First-principles data

compound & symmetry & case & method & remark & maximum zone-center phonon frequency (no LO-TO splitting) [cm⁻¹] & measured \\
\hline
TiN & - & -3.6% [111] uniaxial strain, lateral dimensions fixed & GFN1-xTB (tight binding) & without LO-TO splitting & 320 & - \\
HfTiO$_4$ & I-4m2 & - & DFT (PBEsol) & without LO-TO splitting & 684 & - \\
PtGeSi & I-4m2 & - & MACE-MPA-0 (machine-learned potential) & without LO-TO splitting & 225 & - \\
Pd2ZnBi & Fm-3m & - & PET-OMAD-S (machine-learned potential) & without LO-TO splitting & 123 & - \\
LaY & P-6m2 & - & DFT (PBE) & without LO-TO splitting & 94 & - \\
B4As3Sb & Cm & -1% biaxial strain in the (001) plane & DFT (PBEsol) & without LO-TO splitting & 716 & - \\
MgCdNi4O8 & F-43m & - & CHGNet 0.3.0 (machine-learned potential) & without LO-TO splitting & 624 & - \\
NaH & Fm-3m & ε$_{biax}$ = -1.5% in the (001) plane & DFT (PBEsol) & without LO-TO splitting & 572 & unstrained NaH (Fm-3m): highest zone-centre phonon = 500.3 cm⁻¹ (powder, zone-centre TO phonon) \\
niningerite (MgS) & - & - & DFT (PBEsol) & without LO-TO splitting & 244 & highest zone-centre phonon = 240 cm⁻¹ (infrared spectroscopy) \\
PbSi$_3$C$_4$ & P3m1 & ε_[11-20] = +0.75%, uniaxial & MACE-MPA-0 (machine-learned potential) & without LO-TO splitting & 783 & - \\
CaZn$_3$O$_4$ & Amm2 & - & DFT (PBE) & without LO-TO splitting & 563 & - \\
ZrTi$_2$ & P6/mmm & - & EAM (force field) & without LO-TO splitting & 273 & - \\